{"compound": "GaAl5Sb5As", "space_group": "No. 25", "method": "PET-MAD-S 1.6 (machine-learned potential)", "ΔEf [eV atom⁻¹]": -0.3}
{"compound": "Hf2Ti4C3N3", "space_group": "No. 8", "method": "DFT (r2SCAN)", "ΔEf [eV atom⁻¹]": -1.5}
{"compound": "elpasolite Cs2NaScF6", "method": "DFT (PBEsol)", "ΔEf [eV atom⁻¹]": -3.3}
{"compound": "Y2GeSiO7", "space_group": "Cm", "method": "SevenNet-0+D3(BJ) (machine-learned potential)", "ΔEf [eV atom⁻¹]": -3.0}
{"compound": "ordered Cs0.5Rb0.5LuSe2", "space_group": "No. 12", "method": "PET-OMat-S (machine-learned potential)", "ΔEf [eV atom⁻¹]": -1.7}
{"compound": "BiSbSeTe2", "space_group": "No. 12", "method": "DFT (r2SCAN)", "remark": "doubtful: it includes the strain energy of another functional's geometry", "ΔEf [eV atom⁻¹]": -0.3}
{"compound": "Al2SbBi", "space_group": "No. 122", "method": "DFT (r2SCAN)", "remark": "doubtful: it includes the strain energy of another functional's geometry", "ΔEf [eV atom⁻¹]": -0.1}
{"compound": "ordered In0.5Al1.5NP", "space_group": "No. 6", "method": "DFT (r2SCAN)", "remark": "doubtful: it includes the strain energy of another functional's geometry", "ΔEf [eV atom⁻¹]": -0.7}
{"compound": "3R-MoSe2", "lab value": "MoSe2 (P63/mmc): formation enthalpy = -234.2 kJ/mol (powder, 298.15 K, fluorine-combustion calorimetry)", "method": "PBE+D3(BJ)", "ΔEf [eV atom⁻¹]": -0.7}
{"compound": "CrMnB8 (chromium manganese boride)", "space_group": "No. 12", "method": "BLYP", "remark": "doubtful: it includes the strain energy of another functional's geometry", "ΔEf [eV atom⁻¹]": -0.2}
{"compound": "PdSi", "space_group": "P213", "lab value": "PdSi (Pnma): formation enthalpy = -54 kJ/mol", "method": "MACE-MPA-0 (machine-learned potential)", "ΔEf [eV atom⁻¹]": -0.4}
{"compound": "ordered Al0.25Ga0.75Te0.5Se0.25S0.25", "system": "2D sheet", "method": "revPBE+D3", "remark": "doubtful: it includes the strain energy of another functional's geometry", "ΔEf [eV atom⁻¹]": -0.5}
{"compound": "ordered Zr0.75Ti1.25N", "space_group": "No. 38", "method": "PET-OMat-S (machine-learned potential)", "ΔEf [eV atom⁻¹]": -1.3}
{"compound": "NiCuIn", "space_group": "P3m1", "method": "MACE-MPA-0 (machine-learned potential)", "ΔEf [eV atom⁻¹]": 0.1}
{"compound": "GeAsSe", "space_group": "No. 52", "method": "PBE+D3(BJ)", "ΔEf [eV atom⁻¹]": -0.1}
{"compound": "Ta-Nb-Co-Ni compound TaNb2Co8Ni", "space_group": "No. 25", "method": "PET-OMat-S (machine-learned potential)", "ΔEf [eV atom⁻¹]": -0.2}
{"compound": "ordered GeSe0.5Te0.5", "space_group": "No. 8", "method": "DFT (LDA)", "remark": "doubtful: it includes the strain energy of another functional's geometry", "ΔEf [eV atom⁻¹]": -0.2}
{"compound": "HfSnS4 (hafnium tin sulfide)", "space_group": "No. 74", "method": "DFT (LDA)", "remark": "doubtful: it includes the strain energy of another functional's geometry", "ΔEf [eV atom⁻¹]": -1.0}
{"compound": "chalcopyrite CuInS2", "space_group": "I-42d", "lab value": "formation enthalpy = -221.7 kJ/mol", "method": "DFT (r2SCAN)", "remark": "doubtful: it includes the strain energy of another functional's geometry", "ΔEf [eV atom⁻¹]": -0.6}
{"compound": "TaWO4 (tantalum tungsten oxide)", "space_group": "No. 113", "method": "LAK", "remark": "doubtful: it includes the strain energy of another functional's geometry", "ΔEf [eV atom⁻¹]": -2.5}
{"compound": "Hf2Zr6C3N5", "space_group": "C2", "method": "DFT (PBE)", "ΔEf [eV atom⁻¹]": -1.5}
{"compound": "CaMg5W2O12", "space_group": "P-1", "method": "DFT (r2SCAN)", "ΔEf [eV atom⁻¹]": -2.8}
{"compound": "ordered Ga0.5Al0.5P0.75As0.25", "space_group": "No. 8", "method": "DFT (PBE)", "ΔEf [eV atom⁻¹]": -0.5}
{"compound": "SnNbVS6", "space_group": "Cm", "method": "PBE+D3(BJ)", "ΔEf [eV atom⁻¹]": -0.8}